Computed values

Crystal & Symmetry & Case & Method & Result & experiment \\
\hline
tetragonal Cs2MnAuCl6 & I4/mmm & - & r²SCAN+U & net magnetization 0.40 Bohr magnetons per atom & - \\
orthorhombic Sc2NiGe & Pnma & - & PBE & calculated band-gap energy 0.00 eV & - \\
monoclinic OsPS & P21/c & - & r²SCAN+rVV10 & ρ_calc 9.19 g/cc; energy relative to competing phases -83 meV per atom; E_coh per atom 5.72 eV per atom & density 9.24 g/cm³ (arsenopyrite type, 298 K, X-ray density) \\
orthorhombic Zr2Ni & Fddd & - & PBE & V/N 18.5 A^3/atom & Zr2Ni (I4/mcm): volume 18.32 Å³/atom (diffraction) \\
orthorhombic Cr2S2Cl & Pnma & - & r²SCAN & V/N 19.1 A^3/atom & - \\
orthorhombic ZnNiMnO4 & Imma & start: r²SCAN & G0W0 from r²SCAN & G₀W₀(r²SCAN) bandgap 1.33 eV; minimum direct quasiparticle gap within a single spin channel (G_0W_0, r²SCAN starting point) 1.65 eV; splitting between majority- and minority-spin conduction band minima in r²SCAN-based G0W0 0.28 eV; VBM spin splitting from G0W0 with an r2SCAN starting point 0.22 eV & - \\
monoclinic RhOF & P21/c & - & r²SCAN & formation energy per atom -1.28 eV per atom & - \\
LiAl(PO4)F & P-1 & - & HSE06 & calculated E_g (direct) 8.19 eV & - \\
triclinic NaAlSi2O6 & P1 & spin polarization neglected & r²SCAN & formation energy per atom -2.94 eV per atom & NaAlSi2O6 (jadeite, C2/c): formation enthalpy -3032.8 kJ/mol (298 K) \\
orthorhombic Ra2CdAs2 & Pnma & - & r²SCAN+rVV10 & formation energy per atom -1.02 eV per atom & - \\
EuIr3P & I4mm & - & r²SCAN & net magnetization 1.19 Bohr magnetons per atom & - \\
rhombohedral BiB3O3S3 & R3 & temperature: 300, carriers: electrons, doping: 19 & strained cells' stresses (r²SCAN+rVV10) & longitudinal elastic stiffness given to AMSET 40 GPa & - \\